Computed values

chromium(III) vanadate (P2/c, no. 13) by r2SCAN+U → linear pressure coefficient of Eg -11.0 meV/GPa, computed bandgap volume deformation potential αV 2.51 eV, computed volume deformation potential of the minimum direct band gap 1.27 eV, logarithmic derivative of the magnetic moment with respect to volume 0.35, bulk modulus (K) 228 GPa; vs measured: CrVO4 (orthorhombic CrVO4-type (phase III), Cmcm): bulk modulus 63 GPa (300 K, high-pressure powder XRD); CrVO4 (phase II): pressure slope of the gap 1.9 meV/GPa (optical absorption)